Calculated properties

InRh₃Mg₂ (Cmmm, no. 65), -2.25% uniaxial strain parallel to [100] / HSE06 hybrid DFT / DOS within ~0.2 eV of EF 0.316 states/eV per atom / total energy per atom referenced to zero strain 4.643 meV/atom / applied uniaxial stress (σ > 0 for tension) -4.441 GPa
Mo₂C (P3̄m1, no. 164) / GGA-PBEsol / cell volume per atom 12.3 Å^3/atom
WMo2Co2 (I4mm) / r2SCAN meta-GGA / calculated band gap 0.00 eV
weberite-type TaLa₃O₇ / GGA-PBEsol / cell volume per atom 14.7 Å^3/atom
Li₄NCl (R3̄m, no. 166), -1% equibiaxial strain in (0001) / rev-vdW-DF2 / electron band mass 0.40 mₑ
ordered Mo₀.₆₂₅W₀.₃₇₅ (P4/mmm, no. 123) / DFT-LDA / DOS within ~0.2 eV of EF 0.515 states/eV per atom
VZrI₆ (P3̄1m, no. 162) / r²SCAN+D3(BJ) (remark: not the ground state) / maximum local spin moment 2.646 Bohr magnetons
InLi₂Na₃O₄ (C2, no. 5) / GAM (remark: doubtful: it includes the strain energy of another functional's geometry) / formation enthalpy -1.22 eV/atom
ZnSe (P3m1) / vdW-DF-cx / cell volume per atom 23.4 Å^3/atom [experiment: ZnSe (F-43m): volume = 22.76 Å³/atom (diffraction)]
Ga₃InPSb₃ (P3m1, no. 156), -1% uniaxial strain parallel to [0001] / HSE12+SOC / cell volume per atom 27.8 Å^3/atom
MgCd3STe3 (P3m1) / WC / calculated minimum direct band gap 0.713 eV
AlCa₂AsO₆ (Fm3̄m, no. 225) / M11-L (remark: doubtful) / directionally averaged hole effective mass (harmonic mean) 1.028 mₑ